Task: estimate the DFT-HSE06 result for Li5NbO5 (C2/m, No. 12).
Answer: calculated Eg^dir 4.88 eV, D_calc 3.26 g/cm³ and E_hull (compound itself excluded from the hull) 6 meV/atom

Q: What does DFT-HSE06 give for ordered Mg0.4Cd0.6Se (I-4m2, No. 119)?
A: The calculated Eg^dir is 2.19 eV, the calculated SOC-corrected band gap is 2.06 eV, the D_calc is 4.64 g/cm³ and the E_hull (compound itself excluded from the hull) is 4 meV/atom.

Q: What does DFT-HSE06 give for LaCO (C2/m, No. 12)?
A: The calculated Eg^dir is 4.42 eV and the calculated SOC-corrected band gap is 4.42 eV.

Q: What does DFT-HSE06 give for Er3GaS6 (Cmc21, No. 36) (remark: 4f levels left out)?
A: The calculated Eg^dir is 3.06 eV.
When it is measured, the band gap is 3.08 eV (powder, optical absorption edge).

Task: estimate the DFT-HSE06 result for NaSr3TaO6 (R-3c, No. 167).
Answer: calculated Eg^dir 5.47 eV

Task: estimate the DFT-HSE06 result for Cs2LiNbS4 (Fddd, No. 70).
Answer: calculated Eg^dir 3.31 eV

Q: What does DFT-r2SCAN give for PbZrO4 (I41/a, No. 88)?
A: The calculated Eg^dir is 2.05 eV.

Q: What does DFT-HSE06 give for K2GeH6 (Fm-3m, No. 225)?
A: The calculated Eg^dir is 2.46 eV.

Q: What does DFT-HSE06 give for scheelite-type calcium tungstate?
A: The calculated Eg^dir is 5.83 eV, the calculated SOC-corrected band gap is 5.79 eV, the D_calc is 6.05 g/cm³ and the E_hull (compound itself excluded from the hull) is -115 meV/atom.
As measured, it has a density of 6 g/cm³ (scheelite, specific gravity of mineral).

Q: What does DFT-HSE06 give for PbTi2O6 (Pbcn)?
A: The calculated Eg^dir is 3.52 eV, the calculated SOC-corrected band gap is 3.45 eV, the D_calc is 6.62 g/cm³ and the E_hull (compound itself excluded from the hull) is 35 meV/atom.

Task: estimate the r2SCANh result for Sm3CuGeS7 (P63, No. 173) (remark: 4f levels left out).
Answer: calculated Eg^dir 2.84 eV and calculated SOC-corrected band gap 2.59 eV
Measurements on Sm3CuGeS7 (P63) find a band gap of 2.29 eV (hexagonal, approximate).

Q: What does DFT-HSE06 give for Ba2Ta2O7 (Cmcm)?
A: The calculated Eg^dir is 4.39 eV.

Task: estimate the DFT-HSE06 result for NaAlPH (P3m1, No. 156).
Answer: calculated Eg^dir 3.86 eV

Q: What does DFT-HSE06 give for BiAuO2 (P21/m, No. 11)?
A: The calculated Eg^dir is 2.67 eV, the D_calc is 10.18 g/cm³ and the E_hull (compound itself excluded from the hull) is 26 meV/atom.

Q: What does DFT-HSE06 give for Y2MoO6 (C2/c, No. 15)?
A: The calculated Eg^dir is 3.67 eV, the calculated SOC-corrected band gap is 3.64 eV, the D_calc is 5.36 g/cm³ and the E_hull (compound itself excluded from the hull) is -8 meV/atom.

Task: estimate the r2SCAN+rVV10 result for MgAs2 (I4122, No. 98).
Answer: calculated Eg^dir 1.14 eV